Computed values

trigonal MgZn2S2Se (space group P3m1), ε_biax = +1.5% in the (0001) plane; revPBE; elastic strain energy: 3.527 meV atom⁻¹; ⟨σ∥⟩ (tension positive): 1.654 GPa
rhombohedral PbBeS2 (space group R3m); MACE-MPA-0 (machine-learned potential); lowest Γ-point phonon frequency excluding acoustic modes (imaginary reported as negative): 50.67 cm⁻¹
orthorhombic SnSiO4 (space group Cmmm), (001)-plane biaxial strain: -3%, cell clamped out of plane; GGA-PBEsol; elastic strain energy: 33.75 meV atom⁻¹; ⟨σ∥⟩ (tension positive): -19.04 GPa
In5GaNAs5 (space group Cm); MACE-MPA-0 (machine-learned potential); E_f: -0.1 eV per atom
niobium(IV) sulfide, two-dimensional crystal; GGA-PBE (remark: without LO-TO splitting); highest phonon wavenumber at q = 0 (without LO–TO splitting): 375 cm⁻¹
Ge4S5Se3, two-dimensional crystal; MS2 (remark: doubtful); valence band maximum below the vacuum level: 5.7 eV
Sn3N4 (space group I-43d); vdW-DF2 (remark: doubtful: it includes the strain energy of another functional's geometry); energy per atom referenced to the P63/m structure: 8.93 meV atom⁻¹
NbTaSi2 (space group Pmm2); GGA-PBEsol; V/N: 16 A^3/atom
trigonal YScInN3 (space group P3m1); GGA-PBEsol; V/N: 13 A^3/atom
rhombohedral CuGaHfTiO6 (space group R3); r²SCAN; E_f: -2.6 eV per atom
tetragonal Ti2MoW3Al10 (space group P4mm); LDA; V/N: 15 A^3/atom
CsMgF3 (space group Pm-3m); GGA-PBE; V/N: 15 A^3/atom
tetragonal Zr2Ag (space group I4/mmm); MACE-MPA-0 (machine-learned potential); V/N: 21 A^3/atom [expt.: volume = 21.08 Å³/atom (diffraction)]
double perovskite dicesium sodium yttrium hexachloride; r²SCAN; V/N: 31 A^3/atom [expt.: volume = 30.97 Å³/atom (diffraction)]
orthorhombic PbGeSSe (space group Pmn2_1), [001], [100] shear strain component = +1.5%; GGA-PBEsol; average nearest-neighbor distance: 2.680 Å; shortest Pb–neighbor distance in the first coordination shell: 2.826 Å; longest center-to-vertex distance in the Pb coordination polyhedron: 3.150 Å
Nb2O5 (space group Pmmn), -1% uniaxial strain along [001]; CHGNet 0.3.0 (machine-learned potential); elastic strain energy: 0.683 meV atom⁻¹; uniaxial stress (tension positive): -1.913 GPa